DFT results

formula & space group & case & observed & functional & average volume per atom [A^3/atom] \\
\hline
magnetite (iron(II,III) oxide) & #227 & - & volume 10.56 Å³/atom (diffraction) & AM05+U & 10 \\
Co3 Ni2 Si10 & #71 & - & - & SevenNet-l3i5 (machine-learned potential) & 13 \\
Hf1 O8 Si1 Zr2 & #121 & - & - & MACE-MPA-0 (machine-learned potential) & 11 \\
As2 Ba1 Co2 & #139 & +1.5% equibiaxial strain in (001) & - & MACE-MPA-0 (machine-learned potential) & 20 \\
strontium titanate (SrTiO3) & #99 & at a pressure of 15 GPa & SrTiO3 (Pm-3m) at ambient pressure: volume 11.91 Å³/atom (diffraction) & PET-OMat-S (machine-learned potential) & 11 \\
Se1 Te1 Ti1 & #164 & - & - & PBE+D3(BJ) & 24 \\
VSiC2 & P63mc & - & - & PET-MAD-S 1.6 (machine-learned potential) & 11 \\
t-tellurium & - & at a pressure of 2 GPa & Te (P3121) at ambient pressure: volume 33.99 Å³/atom (diffraction) & PBE+D3 & 32 \\
Zr3SiO8 & P2/m & at 10 GPa & - & rigid-ion Morse (force field) & 11 \\
Nb2MoRu9 & P4/mmm & - & - & GGA-PBE & 15 \\
Ga6 N1 P5 & #21 & - & - & SevenNet-0 (machine-learned potential) & 19 \\
strontium aluminum tantalate (Sr2AlTaO6) & #123 & at a pressure of 4 GPa & - & GGA-PBEsol & 12 \\
Cd4 Hg1 S2 Te3 & #8 & +1% equibiaxial strain in (100) & - & MACE-MPA-0 (machine-learned potential) & 33 \\
Ge3 La2 Ru6 Si1 & #187 & - & - & PET-MAD-S 1.6 (machine-learned potential) & 17 \\
Fe2 Li1 Mn3 O8 & #160 & - & - & GGA-PBEsol & 9 \\
Ga2Al2As3Bi & Pm & +1% uniaxial strain along [100] & - & PBE+D3(BJ) & 25 \\